First-principles data

[DFT (r2SCAN)] Sr2Ge (space group Fm-3m), -1.5% uniaxial strain along [111]: calculated band gap = 0.52 eV
[DFT (PBEsol)] TaTiW2 (space group P2/m, monoclinic): formation energy = -0.04 eV per atom
[PBEsol+SOC] ZrNbRuN3 (space group P6322): density of states within about 0.4 eV of the Fermi level = 0.548 states/eV per atom
[DFT (r2SCAN)] KHSe (space group R3m, rhombohedral): formation energy = -0.82 eV per atom; vs experiment: KHSe (R-3m): formation enthalpy -35.9 kcal/mol (298 K)
[MACE-MPA-0 (machine-learned potential)] NaLiO2 (space group P-6m2, hexagonal) (remark: doubtful: the cell and its end members may not have kept one structure): energy of mixing from LiO and NaO in the P-6m2 structure = 165.5 meV/atom
[EV93] NaPt2Se3 (space group R-3m, rhombohedral): hole mass (harmonic mean over directions) = 0.758 m_e
[DFT (PBEsol)] ScHfIr2 (space group P4/mmm, tetragonal): bulk modulus = 189 GPa
[MACE-MPA-0 (machine-learned potential)] Na2MgZrSe4 (space group P2/m, monoclinic): bulk modulus = 41 GPa
[SevenNet-l3i5 (machine-learned potential)] Mn2Fe2InGa3 (space group Fmmm, orthorhombic) (remark: not the ground state): volume = 14.1 Å³ per atom
[DFT (PBEsol)] Cu2ZnZrSe4 (space group I-42m): calculated smallest direct gap = 0.779 eV
[DFT (r2SCAN)] NbPO5 (space group P4/nmm), +1.6% biaxial strain in the (100) plane: calculated band gap = 3.71 eV
[DFT (r2SCAN)] B5N2P2As (space group I-4m2, tetragonal), at 7.5 GPa (remark: without LO-TO splitting): highest zone-center phonon = 969 cm⁻¹
[DD-r²SCANH] CsO2Cl (space group C2/c, monoclinic): calculated band gap = 7.51 eV
[DFT (PBEsol)] RuRhGaGe (space group F-43m): formation energy = -0.46 eV per atom
[PET-OMAD-S (machine-learned potential)] Ca2Pd2Ag (space group C2/m, monoclinic): volume = 21.2 Å³ per atom
[DFT (LDA)] KYS2 (space group R3m, rhombohedral): calculated band gap = 2.26 eV; vs experiment: KYS2 (R-3m): band gap 4.01 eV (doped, band edge in photoluminescence excitation)